First-principles data

Formula & Symmetry & Case & measured & Functional & Remark & Result \\
\hline
Mg3CdHf4Co6 & Pm & - & - & DFT-PBEsol & - & cell volume per atom 15.7 Å^3/atom \\
Nb$_{5}$S$_{2}$ & I4/mmm & - & - & DFT (LDA) & doubtful & density of states N(E) averaged over approximately E$_{F}$ ± 0.2 eV 0.689 states/eV per atom \\
MgZn$_{3}$S$_{3}$Se & Cm & - & - & PET-OMAD-S+D3(BJ) (machine-learned potential) & - & cell volume per atom 20.2 Å^3/atom \\
MnFeCo2Ni4 & Pmm2 & -4.5% biaxial strain in the (001) plane & - & DFT-PBEsol & - & cell volume per atom 10.2 Å^3/atom \\
beta-beryllium nitride & - & - & Be3N2 (Ia-3): volume 6.75 Å³/atom (diffraction) & DFT-PBEsol & - & cell volume per atom 6.9 Å^3/atom \\
C$_{28}$H$_{14}$F$_{2}$N$_{4}$ & P$\bar{1}$ & - & - & DFT (LDA) & doubtful: the gap is so narrow that the bands may be inverted & electron effective mass m* 1.21 m_0 \\
Hf$_{3}$SbN & Pm$\bar{3}$m & - & - & WC & - & calculated energy gap 0.00 eV \\
Sb$_{3}$N$_{5}$ & C2/c & - & - & hybrid DFT (HSE06) & - & calculated smallest valence-to-conduction band gap at the same k-point 1.145 eV \\
V$_{2}$Ga & Cmcm & - & - & DFT (LDA) & - & calculated energy gap 0.00 eV \\
Zr2CrTi2Mn & Cmcm & - & - & hybrid DFT (HSE06) & doubtful: it relaxed to a cell whose proportions differ from the given one's by over 8% & density of states N(E) averaged over approximately E$_{F}$ ± 0.4 eV 0.653 states/eV per atom \\
Rb$_{2}$CuAuI$_{6}$ & I4/mmm & - & - & CAM-B3LYP & - & calculated energy gap 3.73 eV \\
Sr$_{2}$HgSn & P4/mmm & P4/mmm ordered phase, 33% dissimilar pairs & - & DFT-PBEsol & - & cell volume per atom 30.9 Å^3/atom \\
Li$_{2}$GeTe$_{3}$ & Cm & ordered variant in Cm & - & AK13 & - & electron effective mass m* 0.27 m_0 \\
Zr$_{3}$S & P6$_{3}$22 & - & - & MS1 & - & cell volume per atom 21.7 Å^3/atom \\
URh2Ge2 & Fmmm & - & - & DFT (r2SCAN) & - & E$_{f}$ -0.73 eV/atom \\
Fe$_{2}$NiZnC & P4/mmm & fixed Fe$_{2}$NiZnN cell & - & PET-OMat-S (machine-learned potential) & - & stiffness matrix element C44 57.81 GPa; Poisson's ratio from the Hill-averaged bulk and shear moduli 0.295; longitudinal sound velocity v$_{l}$ (polycrystalline) 5.953 km s⁻¹; polycrystalline shear wave velocity 3.208 km s⁻¹; Θ$_{D}$ (elastic) 481.0 K \\
TiTaV2C4 & C2/m & - & - & PET-OMat-S (machine-learned potential) & without LO-TO splitting & top zone-centre optical mode 706 1/cm \\
barium metaniobate & Pmma & (001)-plane biaxial strain: +2.4% & unstrained BaNb2O6 (P21/c): volume 13.86 Å³/atom (diffraction) & DFT (r2SCAN) & - & cell volume per atom 14.5 Å^3/atom \\
tungsten trioxide & P$\bar{4}$2$_{1}$m & - & WO3 (P21/c): formation enthalpy -200.84 kcal/mol (298 K) & DFT (LDA) & doubtful: it includes the strain energy of another functional's geometry & E$_{f}$ -2.45 eV/atom \\
C$_{5}$H$_{10}$N$_{2}$O$_{5}$ & C2/c & at p = 1.5 GPa & - & HSE06+D3(BJ) & doubtful & m$_{h}$* (harmonic average over directions) 8.070 m_0 \\
Mo2SSe2Te & P3m1 & +2% biaxial strain in the (0001) plane & - & HSE03 & - & calculated energy gap 0.37 eV \\
Pb2SeTe & Imma & - & - & DFT-PBEsol & - & E$_{f}$ -0.44 eV/atom \\
TaHf2C2 & R-3m & - & - & DFT (LDA) & doubtful: it includes the strain energy of another functional's geometry & E$_{f}$ -0.79 eV/atom \\
Lu3AlO & Pm-3m & - & - & MACE-MPA-0 (machine-learned potential) & - & cell volume per atom 20.3 Å^3/atom \\